DFT results

Task: estimate the GGA-PBE result for a neutral Al antisite on the Ga site (site 2 of 2) in ordered Ga0.5Al0.5P [Cm] (32-atom supercell, referenced to the pure elements).
Answer: defect formation energy -0.43 eV

Task: estimate the GGA-PBE result for the (010) surface of Sn3SiGe2C6 [Cm] (10.2 Å film).
Answer: surface energy 1.76 J/m²

Q: What does GGA-PBE give for the NiAs-type CrTe(10-10) surface [P6_3/mmc] (7.1-Å-thick slab)?
A: The surface energy is 0.39 J/m².

Task: estimate the r2SCAN+SOC result for the hexagonal TaSi2(0001) surface (13.2-Å-thick slab).
Answer: density of states within about 0.2 eV of the Fermi level 0.605 states/eV per atom

Q: What does TPSS give for Sc2GaAlO6 [R3]?
A: The energy of mixing from Ga3AlO6 and Sc3AlO6 in the R3 structure is 7.719 meV/atom.

Task: estimate the MS2 result for V substituting for Ti (site 1 of 3) in Ti3Ta3Al2C4 [P3m1] (16.7% V).
Answer: density of states within about 0.4 eV of the Fermi level 0.368 states/eV per atom

Task: estimate the GGA-PBE result for a sheet of 6R-TaSe2 [R3m] (3 layers).
Answer: density of states within about 0.2 eV of the Fermi level 0.600 states/eV per atom

Q: What does DFT-LDA give for a neutral S antisite on the Mo site in MoVS2Se2 [P-6m2] (24-atom supercell, referenced to the pure elements) (remark: doubtful: it includes the strain energy of another functional's geometry)?
A: The defect formation energy is 5.30 eV.

Q: What does GGA-PBE give for Cu replacing Co in Co2NiSi6 [Immm] (25% Cu doping)?
A: The density of states within about 0.4 eV of the Fermi level is 0.206 states/eV per atom.

Task: estimate the r²SCAN result for BaSr2CdGe4Si [Cm] (remark: doubtful: it includes the strain energy of another functional's geometry).
Answer: energy of formation -0.45 eV per atom

Q: What does GGA-PBE give for MgScAlO4 [R3m]?
A: The lattice constant a is 3.267 Å, the lattice constant c is 25.07 Å, the density is 3.444 g/cm³, the mean distance to the nearest neighbour is 1.945 Å and the shortest distance between two atoms is 1.868 Å.

Task: estimate the r²SCAN result for a neutral Ru-on-Mg antisite in MgRuSn4 [I4/mcm] (24-atom cell, from the pure elements).
Answer: defect formation energy 1.11 eV

Q: What does GGA-PBEsol give for the (100) surface of BaLiTeF [P4/nmm] (4.5 Å film)?
A: The electron affinity is 2.63 eV.

Q: What does HSE06@PBE give for an isolated sheet of Sn3S4Se2 [C2/m] (1L nanosheet)?
A: The calculated band gap is 1.65 eV.

Task: estimate the r²SCAN result for a neutral Sn-on-C antisite (next to 4 Si) in SnSi4C5 [I-4] (40-atom cell).
Answer: mean outward shift of the defect site's first shell of neighbours 0.387 Å and largest shift of a host atom 0.389 Å

Task: estimate the PET-MAD-S 1.6 (machine-learned potential) result for the LiAg(001) surface [I4_1/amd] (7.5-Å-thick slab).
Answer: surface energy 0.72 J/m²

Q: What does GGA-PBEsol give for trirutile MgSb2O6?
A: The calculated band gap is 1.27 eV.
When MgSb2O6 (P42/mnm) is measured, the optical gap is 4.05 eV (the middle of three measurements from 3.86 to 4.3 eV, at an unstated temperature).

Q: What does GGA-PBE give for BaSrZrTiO6 [F-43m]?
A: The elastic Debye temperature is 565.5 K.

Task: estimate the PBE0@PBE result for ZrCl4 [P2/c].
Answer: calculated band gap 5.92 eV

Q: What does r2SCAN+D4 give for a neutral Cd interstitial in Cd3SSeTe [P3m1] (under -1.5% of biaxial strain in the (0001) plane (on the ordered crystal's own axes), 24-atom cell, from the pure elements) (remark: doubtful: it includes the strain energy of another functional's geometry)?
A: The defect formation energy is 2.32 eV.

Q: What does GGA-PBEsol give for PtAu [P-6m2]?
A: The volume is 16.0 Å³ per atom.

Q: What does revPBE give for the 2H-LiNbS2(10-10) surface (14.4-Å-thick slab)?
A: The work function is 4.48 eV.

Task: estimate the GGA-PBEsol result for the neutral H interstitial in HfSiC2 [P6_3mc] (+0.8% biaxial epitaxial strain on (0001) (ordered-phase indexing), 32-atom simulation cell) (remark: doubtful).
Answer: net spin moment of the cell 0.372 μB and largest spin moment on one atom 0.010 μB

Q: What does GGA-PBE give for Li3Cu2Cl5 [C2/m]?
A: The energy of formation is -1.38 eV per atom.

Task: estimate the GGA-PBE result for NiFe [Cccm].
Answer: net moment 1.62 μB per atom
In experiments on Fe0.5Ni0.5 (alloy, Fm-3m), the saturation moment per atom is 1.69 μB (experimental value quoted from Swartzendruber et al.).

Task: estimate the GGA-PBEsol result for the ordered W0.5Mo0.5Si2(100) surface [C2/m] (4.0-Å-thick slab).
Answer: density of states within about 0.2 eV of the Fermi level 0.759 states/eV per atom

Task: estimate the GGA-PBE result for Sn2Si3C2Ge3 [P1].
Answer: lattice constant a 3.753 Å, lattice constant b 5.409 Å and lattice constant c 9.999 Å

Q: What does GGA-PBE give for a neutral Rh antisite on the Al site (site 3 of 5) in RhAl5 [Amm2] (36-site supercell, μ_Rh at the Rh-rich limit) (remark: doubtful: it includes the strain energy of another functional's geometry)?
A: The defect formation energy is -2.54 eV.

Q: What does DFT-LDA give for a neutral Al monovacancy in InGa2AlSb4 [Pmm2] (supercell of 32 atoms)?
A: The calculated gap between filled and empty levels is 0.000 eV.

Task: estimate the GGA-PBE result for a neutral Ti antisite on the Al site (13-fold site) in Ti6Ir7Al16 [Fm-3m] (supercell of 29 atoms).
Answer: density of states within about 0.4 eV of the Fermi level 0.495 states/eV per atom

Task: estimate the HSE06@PBE result for an isolated sheet of ordered Cd0.5Zn0.5Cl2.
Answer: electron affinity 3.56 eV

Q: What does PW91 give for the rock salt InN(001) surface (13.9-Å-thick slab) (remark: doubtful)?
A: The density of states within about 0.2 eV of the Fermi level is 0.053 states/eV per atom.